DFT results

At the GFN1-xTB (tight binding) level, B2NP in R3m shows a hole effective mass (harmonic mean over directions) of 0.321 m0, a GH of 170.8 GPa, a VRH Young's modulus of 404.6 GPa, a C11 of 412.3 GPa and a C12 of 83.90 GPa.

According to DFT-PBEsol, In3AsSb2 in I-4m2 has an a of 4.519 Å, a lattice parameter c of 19.07 Å, a crystallographic density Dx of 5.652 g/cm^3 and a mean nearest-neighbour distance of 2.743 Å.

At the DFT-PBEsol level, InN shows a volume per atom of 15.4 Å3/atom. In the lab, it shows a volume of 15.39 Å³/atom (diffraction).

According to PBE+D3(BJ), B1 CdO has a crystallographic density Dx of 8.108 g/cm^3, a mean nearest-neighbour distance of 2.360 Å, an a of 4.721 Å and a Cd-site bond length averaged over the 2 nearest neighbours of 2.360 Å. Experiment gives it a density of 8.192 g/cm³ (cubic) and a = 4.689 Å (cubic, 300 K).

At the DFT-PBEsol level, LuIn2Si in P4/mmm shows a volume per atom of 21.0 Å3/atom.

According to MACE-MPA-0 (machine-learned potential), CdMgSc6C2 in Fm-3m (-1.5% biaxial strain parallel to (001)) has a volume per atom of 18.7 Å3/atom.

At the DFT-PBE level, SiC in P6_3mc (+1.6% biaxial strain parallel to (0001)) shows a (0001) out-of-plane strain of -0.292 %.

According to DFT (r2SCAN), Y2NBr3 in Ibam (P = 4.5 GPa) has a computed direct gap Eg,dir of 3.595 eV.

According to DFT-PBEsol, GeTiO3 in P4mm has a volume per atom of 12.3 Å3/atom.

According to PET-OMat-S (machine-learned potential), ThAu2Al2 in P4/nmm (-1.5% biaxial strain in the (110) plane) has a volume per atom of 20.1 Å3/atom.

At the r2SCAN+rVV10 level, OsZrCa3O7 in I4mm shows a magnetic moment of 0.16 μB/atom.

At the hybrid DFT (HSE06) level, HfTi3O8 in C2/m shows a computed Eg of 3.49 eV.

At the DFT (r2SCAN) level, NiFe4 in Fmmm (+2% biaxial strain parallel to (001)) shows a magnetic moment of 2.26 μB/atom. In experiments on unstrained Fe0.8Ni0.2 (alloy), the saturation moment per atom is 2.22 μB.

At the SevenNet-0+D3(BJ) (machine-learned potential) level, InGa3As4 in Cm (Cm order with 46% unlike pairs) shows a volume per atom of 24.2 Å3/atom.

According to GFN1-xTB (tight binding), SnTi3O8 in Cmmm has a computed direct gap Eg,dir of 1.669 eV.

According to SCAN, Ni2RuGe in Fm-3m has a density of states within about 0.2 eV of the Fermi energy of 1.042 states/eV per atom and a mean Fermi velocity ⟨vF⟩ of 1.938 10⁵ m/s.